First-principles data

At the vdW-DF3-opt1 level, C4N5S3 [P-1, No. 2] (biaxially strained by +2% in the (100) plane) shows a near-Fermi-level density of states (DOS, window half-width ≈ 0.4 eV) of 0.181 states/eV per atom.

According to BLYP, PdIn2 [I4/mcm] has a near-Fermi-level density of states (DOS, window half-width ≈ 0.4 eV) of 0.442 states/eV per atom and a frequency of the highest optical mode at Γ in the computed cell of 145.7 cm⁻¹.

According to DFT-r2SCAN, Al6IrNb4Rh [P-3m1, No. 164] has a near-Fermi-level density of states (DOS, window half-width ≈ 0.4 eV) of 0.529 states/eV per atom.

At the DFT-r2SCAN level, AsBiGa2Sn4 [Aem2, No. 39] (biaxially strained by +2.4% in the (001) plane) shows a near-Fermi-level density of states (DOS, window half-width ≈ 0.4 eV) of 0.130 states/eV per atom, a strain energy of 7.404 meV atom⁻¹ and a mean in-plane stress (negative in compression) of 1.512 GPa.

At the DFT-r2SCAN level, Sr4In2P [I41/amd] shows a near-Fermi-level density of states (DOS, window half-width ≈ 0.4 eV) of 0.538 states/eV per atom.

At the EV93 level, AlCu5Ni6 [Immm, No. 71] (-2% axial strain in the [010] direction) shows a near-Fermi-level density of states (DOS, window half-width ≈ 0.4 eV) of 1.113 states/eV per atom.

At the rMS-RPBEl level, Sb3Te4 [P6_3/m, No. 176] shows a near-Fermi-level density of states (DOS, window half-width ≈ 0.4 eV) of 0.488 states/eV per atom.

At the DFT-PBEsol level, Ag4Se8Sn3 [R-3m, No. 166] (biaxially strained by -0.8% in the (11-20) plane) shows a near-Fermi-level density of states (DOS, window half-width ≈ 0.4 eV) of 0.306 states/eV per atom, a strain energy of 0.929 meV atom⁻¹ and a mean in-plane stress (negative in compression) of -0.703 GPa.

At the rVV10 level, Ge11Sn [C222, No. 21] shows a near-Fermi-level density of states (DOS, window half-width ≈ 0.4 eV) of 0.054 states/eV per atom.

According to DFT-PBEsol, AgAu3O4 [P-1, No. 2] (ordered, space group P-1, 46% unlike pairs) has a near-Fermi-level density of states (DOS, window half-width ≈ 0.4 eV) of 0.268 states/eV per atom.

At the r²SCAN+rVV10 level, Se8Ta3W [P-6m2, No. 187] shows a near-Fermi-level density of states (DOS, window half-width ≈ 0.4 eV) of 0.496 states/eV per atom.

According to DFT-HSE06, CoNi2RuSi8 [R-3m, No. 166] has a near-Fermi-level density of states (DOS, window half-width ≈ 0.4 eV) of 0.208 states/eV per atom.

According to DFT-r2SCAN, Al7As3Bi2P2 [R3m, No. 160] (biaxially strained by -0.8% in the (0001) plane) has a near-Fermi-level density of states (DOS, window half-width ≈ 0.4 eV) of 0.064 states/eV per atom, a strain energy of 1.467 meV atom⁻¹ and a mean in-plane stress (negative in compression) of -1.181 GPa.

According to DFT-PBEsol, Hf4ZrTi3O4 [Cm] (-0.8% biaxial strain in the (010) plane) has a near-Fermi-level density of states (DOS, window half-width ≈ 0.4 eV) of 0.372 states/eV per atom, a strain energy of 2.243 meV atom⁻¹ and a mean in-plane stress (negative in compression) of -3.181 GPa.

At the AM05 level, BaHSe2V [P4/mmm, No. 123] (remark: not the ground state) shows a near-Fermi-level density of states (DOS, window half-width ≈ 0.4 eV) of 0.736 states/eV per atom and a max. atomic spin moment m_s of 1.769 Bohr magnetons.

According to HSE06+D3(BJ), Hf3Se9TeTi2 [P3m1, No. 156] (uniaxial ε_[11-20] = -4.5%, ε_⊥ = 0) (remark: doubtful: the average over energy may be far from the value at the Fermi level itself, and can even change the other way) has a near-Fermi-level density of states (DOS, window half-width ≈ 0.4 eV) of 0.137 states/eV per atom.

At the mBEEF level, Ir5Ru7 [P3m1] shows a near-Fermi-level density of states (DOS, window half-width ≈ 0.4 eV) of 0.821 states/eV per atom.

At the rVV10 level, Ge6Mn6Zr [P6/mmm, No. 191] (120° magnetically ordered state) shows a near-Fermi-level density of states (DOS, window half-width ≈ 0.4 eV) of 1.037 states/eV per atom, a max. atomic spin moment m_s of 1.929 Bohr magnetons and an E − E(FM start) of 195.2 meV per Mn atom. In the lab, Ge6Mn6Zr (P6/mmm) shows an ordered moment of 2.15 μB (for Mn, 2 K, neutron powder diffraction).

According to vdW-DF, Nb3Pt8W [Immm, No. 71] has a near-Fermi-level density of states (DOS, window half-width ≈ 0.4 eV) of 0.529 states/eV per atom.

At the rVV10 level, Mo2Se8SnW [P3m1, No. 156] (at the lattice parameters of WMo2VSe8) shows a near-Fermi-level density of states (DOS, window half-width ≈ 0.4 eV) of 0.235 states/eV per atom.

According to BEEF-vdW, MnCoSn [Cmcm] has a near-Fermi-level density of states (DOS, window half-width ≈ 0.4 eV) of 0.800 states/eV per atom, a spin polarisation of the electronic states near the Fermi level of -31.24 % and a max. atomic spin moment m_s of 3.390 Bohr magnetons.

According to DFT-PBEsol, Ba3CoNb2O9 [P-3m1] (+6.75% shear strain between [0001] and [11-20]) has a near-Fermi-level density of states (DOS, window half-width ≈ 0.4 eV) of 0.230 states/eV per atom, a spin polarisation of the electronic states near the Fermi level of -87.59 %, a max. atomic spin moment m_s of 2.569 Bohr magnetons, a strain energy of 11.90 meV atom⁻¹ and a shear component of the stress tensor of 4.430 GPa. As measured, unstrained Ba3CoNb2O9 (P-3m1) has an ordered moment of 0.97 μB (for Co, 0.24 K, neutron powder diffraction).

According to r²SCAN+D3(BJ), Hf2S5Te3Zr2 [Pm, No. 6] has a near-Fermi-level density of states (DOS, window half-width ≈ 0.4 eV) of 0.150 states/eV per atom.

At the HLE17 level, HfMoN6Zr4 [Pm, No. 6] (+2.4% axial strain in the [001] direction) shows a near-Fermi-level density of states (DOS, window half-width ≈ 0.4 eV) of 0.357 states/eV per atom.